Simulation summary

- ZnMoO4 [C2/c]: vdW-DF3-opt2 calculated band gap Eg 2.63 eV [experiment: ZnMoO4 (P2/c): band gap 3.17 eV (powder, diffuse reflectance)]
- rhombohedral Lu3IrO6 (lutetium iridium oxide) [R-3, No. 148], constrained to the Sc3IrO6 lattice: DFT-PBEsol (remark: doubtful) orientationally averaged effective hole mass (harmonic average) 1.855 m0
- Rb2SeBr6 [Fm-3m], on the lattice of Rb2SeCl6: DFT-HSE06 calculated band gap Eg 2.28 eV
- orthorhombic ordered GeS0.5Se0.5 [Pmc2_1, No. 26]: HSE06@PBE calculated band gap Eg 1.49 eV [experiment: GeS0.5Se0.5 (alloy, Pnma): band gap 1.28 eV (optical absorption)]
- trigonal Ge2Bi2S5 [P3m1, No. 156], P3m1 site ordering, fraction of unlike pairs = 21%: LAK calculated band gap Eg 0.00 eV
- tetragonal AgCd2AlTe4 (silver cadmium aluminum telluride) [I-42m, No. 121]: DFT (LDA) single-crystal elastic constant C33 62.19 GPa, single-crystal elastic constant C44 21.79 GPa, Poisson's ratio (Voigt–Reuss–Hill average) 0.361, polycrystalline P-wave velocity 3.529 km s⁻¹, speed of sound (shear waves, polycrystal) 1.646 km s⁻¹, Debye characteristic temperature from elastic data 175.1 K
- cubic MoTlCl6 (molybdenum thallium chloride) [Fm-3m, No. 225]: WC DOS within ~0.2 eV of EF 0.969 states/eV per atom, near-EF spin polarization 99.84 %, maximum local spin moment 0.766 μ_B
- PSe2 [R-3m]: vdW-DF-cx (remark: doubtful: it includes the strain energy of another functional's geometry) enthalpy of formation 0.00 eV atom⁻¹
- triclinic MgGaAlSe2STe [P1, No. 1]: DFT-r2SCAN me* 0.26 m0
- orthorhombic ordered Ba0.5Sr0.5ZrO3 [Amm2, No. 38]: PBE0@PBE calculated band gap Eg 5.86 eV
- rhombohedral LiH3N3C3Se3Cl [R3m, No. 160], at 4 GPa: rev-vdW-DF2 V/N 15.5 A^3/atom
- monoclinic C6H16I2N2Pd [C2/c, No. 15], at 4 GPa: DFT (LDA) calculated minimum direct band gap 1.605 eV
- KMnCl3 [Pm-3m], at 4 GPa: DFT-HSE06 orientationally averaged effective hole mass (harmonic average) 1.012 m0, maximum local spin moment 4.491 μ_B [experiment: KMnCl3 (α, Pnma) at ambient pressure: ordered moment 4.6 μB (for Mn)]
- cubic perovskite TlCaF3: DFT-PBEsol (remark: doubtful: two programs disagree under PBEsol) V/N 17.4 A^3/atom
- monoclinic ordered H3In0.5Ga0.5NF3 [Cm, No. 8], +1% isotropic strain within the (001) plane: DFT-r2SCAN calculated band gap Eg 5.57 eV
- monoclinic Zr6Si2BC [C2/m, No. 12]: SCAN (remark: doubtful: it includes the strain energy of another functional's geometry) enthalpy of formation -0.79 eV atom⁻¹